Computed values

Q: What does r2SCAN give for Ni6Be3Si (space group P4/mmm)?
A: The net spin moment is 0.00 μB per atom.

Task: estimate the r2SCAN+rVV10 result for ordered BeI<sub>1.5</sub>Br<sub>0.5</sub> (space group P2<sub>1</sub>, #4).
Answer: shear modulus μ 13 GPa and Young modulus 31 GPa

Q: What does optB86b-vdW give for HgSe6Br2 (space group C2/m)?
A: The volume per atom is 27.2 Å³/atom.

Task: estimate the PBE0 result for ruthenium oxide (Ru<sub>2</sub>O<sub>5</sub>) (space group C2/c, #15).
Answer: theoretical minimum vertical gap between the valence and conduction bands 1.90 eV and density 6.35 g/cm3

Task: estimate the r2SCAN+U result for LiCoPO<sub>4</sub> (space group Pnma, #62) (element: Li).
Answer: energy relative to competing phases after complete removal of lithium 53 meV atom⁻¹

Task: estimate the r2SCAN+U+V (U and V by linear response) result for VOF (space group P4<sub>1</sub>2<sub>1</sub>2, #92) (element: V).
Answer: maximum local magnetic moment (r2SCAN+U+V) 1.54 μB

Task: estimate the PBEsol+DMFT at 600 K, paramagnetic result for barium vanadium oxide (BaVO<sub>3</sub>) (space group P6<sub>3</sub>/mmc, #194) (double counting: following, kelvin: 600).
Answer: PM-state E<sub>gap</sub> (DMFT) 0.0 eV, DMFT mass enhancement 1.9, γ per formula unit (DMFT) 13.3 mJ/(mol K²), DMFT long-time local moment along one axis in the paramagnetic state, maximum over sites 0.6 μB and max. local √⟨m_z²⟩ (DMFT) 1.59 μB

Task: estimate the r2SCAN+U result for Na2UF6 (space group No. 162) (remark: the magnetic order is undecided).
Answer: net spin moment 0.22 μB per atom

Experimentally, AgGaP2Se6 (β, trigonal) has a density of 5.05 g/cm³ (calculated from lattice parameters, X-ray density).
Q: What does r2SCAN give for AgGaP<sub>2</sub>Se<sub>6</sub> (space group P-31c, #163)?
A: The density is 4.77 g/cm3, the energy above the lowest-energy combination of other phases is 21 meV atom⁻¹ and the cohesive energy per atom is 3.04 eV/atom.

Task: estimate the r2SCAN result for Rb<sub>3</sub>Er(PO<sub>4</sub>)<sub>2</sub> (space group P-3m1, #164).
Answer: volume per atom 16.1 Å³/atom

In the lab, BaBr2 (Pnma) shows a volume of 33.90 Å³/atom (diffraction).
Q: What does r2SCAN+rVV10 give for orthorhombic BaBr2 (space group Pnma)?
A: The volume per atom is 33.6 Å³/atom.

Task: estimate the r2SCAN result for LaSeS (space group Immm, #71).
Answer: enthalpy of formation -2.08 eV/atom

Q: What does PBE give for the Ti-Mo-Ir-Ga compound Ti<sub>2</sub>MoIr<sub>3</sub>Ga<sub>3</sub> (space group P6<sub>3</sub>/mcm, #193)?
A: The bulk modulus is 200 GPa.

Measurements on BiTeCl (P63mc) find a formation enthalpy of -165 kJ/mol, or -0.571 eV per atom (give or take 0.023, at 298 K, from vapour pressures).
Q: What does HSE06+D3 give for BiTeCl (space group P6<sub>3</sub>mc, #186)?
A: The enthalpy of formation is -0.64 eV/atom.

Task: estimate the HSE06+D3 result for ClO<sub>2</sub>F (space group Cm, #8).
Answer: theoretical band gap 5.24 eV

Q: What does r2SCAN give for lutetium copper germanide (LuCuGe) (space group P6<sub>3</sub>/mmc, #194) (without spin polarization)?
A: The bulk modulus is 101 GPa.

Task: estimate the PBE result for YHfOsIr (space group P4mm).
Answer: net spin moment 0.00 μB per atom

Q: What does r2SCANh give for strontium titanium nitride (SrTiN<sub>2</sub>) (space group I-42d, #122)?
A: The enthalpy of formation is -1.51 eV/atom.

Q: What does r2SCAN+U give for lithium chromium technetium oxide (LiCrTcO<sub>4</sub>) (space group Pmma, #51)?
A: The volume per atom is 10.5 Å³/atom.

Task: estimate the r2SCAN result for ordered LaGa<sub>0.5</sub>Al<sub>0.5</sub>O<sub>3</sub> (space group P2<sub>1</sub>/c, #14).
Answer: volume per atom 11.3 Å³/atom

Task: estimate the r2SCAN+rVV10 result for MnCrO<sub>3</sub>(OH) (space group P2<sub>1</sub>, #4).
Answer: bulk modulus 207 GPa

Q: What does r2SCAN give for zirconium antimonide (Zr<sub>5</sub>Sb<sub>3</sub>) (space group P6<sub>3</sub>/mcm, #193)?
A: The site magnetic moment (max.) is 0.22 μB, the saturation magnetization is 0.09 T and the absolute value of the spin polarization at E<sub>F</sub> is 23 %.

As measured, CrO3 (Ama2) has a band gap of 2.0 eV.
Task: estimate the r2SCAN+rVV10 result for chromium oxide (CrO<sub>3</sub>) (space group Pnma, #62).
Answer: theoretical band gap 2.11 eV

Q: What does r2SCAN give for potassium silver fluoride (KAg<sub>2</sub>F<sub>7</sub>) (space group C2/c, #15)?
A: The enthalpy of formation is -1.61 eV/atom.

Q: What does r2SCAN give for NiSiP (space group P2<sub>1</sub>3, #198)?
A: The enthalpy of formation is -0.14 eV/atom.

When Li2Se (Fm-3m) is measured, the volume is 18.05 Å³/atom (diffraction).
Q: What does HSE06 give for lithium selenide (Li<sub>2</sub>Se) (space group Pnma, #62)?
A: The volume per atom is 16.6 Å³/atom.

Task: estimate the r2SCAN result for zirconium lead hydride (Zr<sub>3</sub>PbH) (space group Pm-3m, #221).
Answer: net spin moment 0.15 μB per atom

Task: estimate the r2SCAN+rVV10 result for potassium yttrium chloride (K<sub>3</sub>YCl<sub>6</sub>) (space group Fm-3m, #225).
Answer: density 2.09 g/cm3, energy above the lowest-energy combination of other phases 113 meV atom⁻¹ and cohesive energy per atom 3.90 eV/atom

Task: estimate the r2SCAN+U result for K2WF7 (space group P1) (element: K).
Answer: average binding energy E<sub>b</sub> of K in the voids of the host lattice 3.18 eV/atom, average open-circuit voltage (OCV) for K insertion 3.18 V, volume expansion upon K insertion 0.9 %, number of K atoms inserted per formula unit 1 and energy above competing phases after full K insertion -44 meV atom⁻¹

Task: estimate the optB86b-vdW result for OsSeI (space group P-3m1) (no spin).
Answer: enthalpy of formation 0.25 eV/atom

Task: estimate the r2SCAN+rVV10 result for Hg<sub>4</sub>B<sub>6</sub>O<sub>11</sub> (space group C2, #5).
Answer: bulk modulus 41 GPa

Q: What does the learned potential PET-OMATPES, at its own relaxed structure and not DFT's give for AgMnF4 (space group P-1)?
A: The volume after relaxation with a machine learning potential is 13.89 Å³/atom, the E<sub>f</sub> (MLIP energies, MLIP-relaxed geometries) is -2.298 eV/atom and the MLIP energy above competing phases (MLIP-relaxed structures) is 28 meV atom⁻¹.